Crystal; Space group; Case; Theory; Remark; Result; measured
Al2NP; P-6m2; -; PET-OMAD-S (machine-learned potential); doubtful: it includes the strain energy of another functional's geometry; formation energy 0.18 eV per atom; -
cesium vanadium oxide Cs2VO3; Cmcm; -; PBE+U; -; largest spin moment on one atom 1.070 μB; -
ZrPtS4; P2/m; -; PET-OMAD-S+D3(BJ) (machine-learned potential); without LO-TO splitting; highest zone-center phonon 352 cm⁻¹; -
AlB2-type YB2; P6/mmm; +0.75% uniaxial strain along [1-100]; PBEsol; -; "lattice constant a 3.290 Å; lattice constant c 3.812 Å; density 5.158 g/cm³; mean distance to the nearest neighbour 2.155 Å; shortest distance from B to its first shell of neighbours 1.889 Å; longest distance from B to its first shell of neighbours 1.908 Å"; "unstrained YB2 (AlB2 type, P6/mmm): density 5.05 g/cm³ (calculated from the unit cell); unstrained YB2 (P6/mmm): a = 3.304, c = 3.846 Å (diffraction)"
LiRhCuBi; F-43m; -; PBEsol; -; "density of states within about 0.2 eV of the Fermi level 0.589 states/eV per atom; mean Fermi velocity 5.294 10⁵ m/s"; -
Bi2InSbTe6; R3m; -1.2% biaxial strain in the (0001) plane; PBE+D3(BJ); -; "energy relative to the unstrained cell 1.857 meV/atom; mean in-plane stress, positive in tension -0.777 GPa"; -
Ta6GeSi; Pm-3; -; MACE-MPA-0 (machine-learned potential); -; formation energy -0.28 eV per atom; -
ZnHgSSe; P3m1; at 1.5 GPa; HSE06@PBE; -; computed band gap 1.25 eV; -